DFT results

ordered Sc0.375In0.375Al0.25N in P2/m, No. 10, -1% uniaxial strain along [010]; r2SCAN meta-GGA (remark: without LO-TO splitting); highest optical phonon frequency at Γ 681 1/cm
AlLuO6Sc2 in R-3, No. 148; r2SCAN+D3(BJ); volume per atom 11.4 Å^3/atom
Sr3STe2 in I4/mmm; DD-r2SCANH; computed E_g^dir 3.236 eV
CaAsPN4 in Cc; DD-RSH-CAM; computed energy gap 5.44 eV
ordered GaAs0.2Sb0.8 in Cm, No. 8; HISS+SOC; volume per atom 27.1 Å^3/atom
ordered Sn0.125Si0.875 in Amm2, No. 38; HSE06 hybrid DFT; computed E_g^dir 0.844 eV
HfO4Pb in Pmmm, No. 47; r2SCAN meta-GGA; bulk elastic modulus 188 GPa
Hf4C2SbTe in P-6m2; HSE06 hybrid DFT; N(E) within ~0.2 eV of E_F 0.258 states/eV per atom
Ag2CaGeSi in I4mm, No. 107; HSE06 hybrid DFT (remark: doubtful: it includes the strain energy of another functional's geometry); formation energy from the elements -0.28 eV/atom
Nb2GaC MAX phase in P63/mmc, +0.8% biaxial strain in the (10-10) plane; DFT (PBEsol) (remark: without LO-TO splitting); highest optical phonon frequency at Γ 658 1/cm
Nb2VMn3 in P4/mmm, +3% biaxial strain in the (110) plane, other dimensions held; DFT (PBEsol); lowest q = 0 optical phonon frequency ν_opt (minus sign if imaginary) 88.66 1/cm
ordered Ga0.25In0.75As in P-3m1, No. 164; DFT (PBEsol); volume per atom 21.8 Å^3/atom
3R-MoSe2 in R3m, -3% uniaxial strain along [11-20]; HSE06+D3 (remark: without LO-TO splitting); highest optical phonon frequency at Γ 374 1/cm [expt.: MoSe2 (bilayer, P63/mmc): highest zone-centre phonon = 354 cm⁻¹ (few layers, 2 layers, 4 K, near-resonant Raman)]
Cu2Pt3 in R-3m, No. 166, at 8 GPa; MEAM (force field) (remark: without LO-TO splitting); highest optical phonon frequency at Γ 195 1/cm
Rb2NaInBr4 in P2/m; SevenNet-l3i5 (machine-learned potential); lowest q = 0 optical phonon frequency ν_opt (minus sign if imaginary) 27.74 1/cm
IrB3 in P-6m2; r2SCAN meta-GGA; N(E) within ~0.2 eV of E_F 0.366 states/eV per atom; ⟨v_F⟩ 6.232 10⁵ m/s; Drude ħω_p (rms average over x, y and z) 7.146 eV; intraband plasma frequency ω_p (E ∥ ab) 5.260 eV; Drude plasma frequency for light polarized along c 9.892 eV; (ρλ)_avg over directions 6.903 10⁻¹⁶ Ω m²
Cd5S3SeTe2Zn in Cm, No. 8; HISS+SOC; volume per atom 27.6 Å^3/atom
delafossite AgInO2; r2SCAN meta-GGA; formation energy from the elements -1.24 eV/atom
Ni2Cu2Al in I4/mmm, +1% biaxial strain in the (001) plane; HSE06 hybrid DFT (remark: doubtful: it relaxed to a cell whose proportions differ from the given one's by over 8%); N(E) within ~0.2 eV of E_F 0.238 states/eV per atom; energy relative to the unstrained structure 0.495 meV atom⁻¹; mean biaxial stress (tension positive) 0.615 GPa
Cl6Na2RbRh in R3, No. 146; DFT (PBEsol); Voigt–Reuss–Hill shear modulus 6.48 GPa; E_VRH 16.87 GPa; elastic tensor component C11 26.69 GPa; elastic tensor component C12 11.65 GPa; elastic tensor component C13 7.82 GPa
CSSc2 in I-42d, No. 122; OFR2; computed energy gap 1.19 eV
ordered Hg0.5Zn0.5S0.5Se0.5 in R3m, No. 160, -1% biaxial strain in the (0001) plane; DFT-LDA; energy relative to the unstrained structure 1.524 meV atom⁻¹; mean biaxial stress (tension positive) -1.058 GPa
Si2V in Fddd, No. 70, -1% biaxial strain in the (100) plane; r2SCAN+rVV10; N(E) within ~0.2 eV of E_F 0.432 states/eV per atom; energy relative to the unstrained structure 3.624 meV atom⁻¹; mean biaxial stress (tension positive) -4.819 GPa
CMo3NTa in Imm2, No. 44; DFT (PBEsol); volume per atom 12.2 Å^3/atom
LiOsSiTa in F-43m, No. 216; r2SCAN meta-GGA; formation energy from the elements -0.54 eV/atom
HfO6Sc2Zn in R-3, No. 148; r2SCAN meta-GGA; harmonic mean of the directional hole effective masses 1.256 m_0
Ni2Si2Ta in I4/mmm, No. 139; N12; formation energy from the elements -0.72 eV/atom
Au2HgGeTe4 in I-42m; r2SCAN meta-GGA; volumetric mass density 7.714 g/cc; mean distance to the closest neighbouring atom 2.700 Å; length of lattice vector a 6.394 Å; c 12.40 Å; mean bond length between the Au site and its 4 nearest neighbours 2.719 Å
TaNbRu2 in Imma; DFT-LDA; N(E) within ~0.4 eV of E_F 0.921 states/eV per atom
CuGaO2 in I-42d, No. 122; r2SCAN meta-GGA; volume per atom 11.8 Å^3/atom [expt.: CuGaO2 (R-3m): volume = 11.32 Å³/atom (diffraction)]
Ga6InSb7 in R3m, No. 160; optPBE-vdW (remark: doubtful: it includes the strain energy of another functional's geometry); formation energy from the elements -0.13 eV/atom
Ag2AlSr2 in Immm, No. 71; HSE06 hybrid DFT; volume per atom 27.9 Å^3/atom